Computed values

When Nb4AlC3 [P63/mmc] is calculated with DFT-PBE, the isotropic shear modulus is 148 GPa, the isotropic modulus of elasticity E is 361 GPa, the Poisson's ratio (polycrystalline average) is 0.222, the stiffness matrix element C11 is 426 GPa, the stiffness matrix element C12 is 123 GPa and the stiffness matrix element C13 is 128 GPa. In the lab, it shows a shear modulus of 127 GPa, a Young's modulus of 306 GPa and a Poisson's ratio of 0.2 (413 MAX phase). We ran rVV10 on Nb3Se5Cl7 [P21/m, no. 11] and found that its atomic volume is 25.2 A^3/atom. When Nb3Se5Cl7 (P21/m) is measured, the volume is 24.81 Å³/atom (diffraction). When BeAlSiO4(OH) [P21/c] is calculated with DFT-r2SCAN, the atomic volume is 8.7 A^3/atom. In experiments on BeAlSiO4(OH) (P21/c), the volume is 8.67 Å³/atom (diffraction). When zinc-blende SiC is calculated with r2SCAN0, the a-axis length is 4.337 Å. As measured, SiC (F-43m) has a = 4.37 Å (zincblende). When rock-salt TiN [Fm-3m] is calculated with RPBE (remark: the same as its TO mode, since it is a metal in this method), the longitudinal-optical (LO) phonon frequency at the Brillouin zone center is 488 cm^-1. When the strontium bismuth oxide Sr2Bi2O5 [Pnma, no. 62] is calculated with r2SCAN+rVV10, the atomic volume is 18.5 A^3/atom. When the nickel silicide Ni31Si12 [P321, no. 150] is calculated with HSEsol, the stiffness matrix element C33 is 327 GPa, the stiffness matrix element C44 is 68.8 GPa and the stiffness matrix element C66 is 76.0 GPa. When ceria (CeO2) [Fm-3m] is calculated with vdW-DF-cx, the frequency of the q = 0 transverse optical mode is 280 cm^-1. Measurements on it find a zone-centre TO phonon of 275 cm⁻¹ (F1u mode). We ran DFT-HSE06 on the Hf-Ag compound HfAg [P4/nmm, no. 129] and found that its a-axis length is 3.344 Å and its c lattice constant is 6.958 Å. When trigonal CsNO3 is calculated with RPBE, the a-axis length is 11.883 Å and the c lattice constant is 8.144 Å. Experimentally, it has a = 10.902, c = 7.74 Å (diffraction). We ran vdW-DF2 on the barium tantalum oxide Ba5Ta4O15 [P-3m1, no. 164] and found that its a-axis length is 5.941 Å and its c lattice constant is 12.133 Å. When it is measured, a = 5.776, c = 11.82 Å (5H). We ran BLYP on alpha-LiAlSi2O6 and found that its atomic volume is 10.3 A^3/atom. In the lab, LiAlSi2O6 (C2/c) shows a volume of 9.71 Å³/atom (293 K, diffraction). We ran DFT-r2SCAN on barite-type KClO4 and found that its E_coh is 2.99 eV/atom. When tetragonal CeC2 [I4/mmm] is calculated with revTPSS, the atomic volume is 14.7 A^3/atom. Experimentally, it has a volume of 16.21 Å³/atom (diffraction). We ran DFT-PBEsol on B2 TmZn and found that its atomic volume is 20.7 A^3/atom. Measurements on it find a volume of 21.70 Å³/atom (diffraction). We ran vdW-DF-cx on C14 ScMn2 [P63/mmc] and found that its atomic volume is 13.4 A^3/atom. When triclinic CuWO4 [P-1] is calculated with B3LYP, Reuss's bound, as under hydrostatic pressure, the bulk modulus K is 40 GPa. In experiments on CuWO4 (P-1), the bulk modulus is 139 GPa (triclinic cuproscheelite, high-pressure powder x-ray diffraction). We ran r2SCAN0 on monticellite (CaMgSiO4) [Pnma, no. 62] and found that its heat of formation is -3.27 eV/atom. Measurements on it find a formation enthalpy of -2251 kJ/mol (monticellite, 298 K). When the cesium copper zirconium sulfide CsCuZrS3 [Cmcm, no. 63] is calculated with MS2, the theoretical smallest direct gap is 0.81 eV. Experimentally, it has a band gap of 1.42 eV (diffuse reflectance). When rhombohedral Bi2Te3 [R-3m] (on the r2SCAN+rVV10 structure) is calculated with DFT-HSE06 (remark: on the structure from r²SCAN+rVV10, of the electrons alone, at long wavelengths), the index of refraction is 4.78 and the n_max − n_min is 1.00. When it is measured, the refractive index is 9.2 (single crystal, at 11000 nm, 118 K, infrared). We ran r2SCAN0 on trigonal Mg3Bi2 and found that its bulk modulus K is 44 GPa. Experiment gives it a bulk modulus of 37 GPa (trigonal CaAl2Si2-type, 300 K, equation of state fit to powder XRD). When TiOBr [Pmmn, no. 59] is calculated with MS2, the spin moment of titanium is 0.67 Bohr magnetons. When Na2Ga2GeS6 [Fdd2, no. 43] (r²SCAN-relaxed geometry) is calculated with evGW0, the theoretical band gap is 4.78 eV. As measured, it has a band gap of 3.1 eV. We ran DFT-HSE06 on rhombohedral perovskite LaAlO3 and found that its a-axis length is 5.360 Å and its c lattice constant is 13.069 Å. In experiments on it, a = 3.79 Å (pseudo-cubic perovskite, single crystal, pseudo-cubic lattice parameter).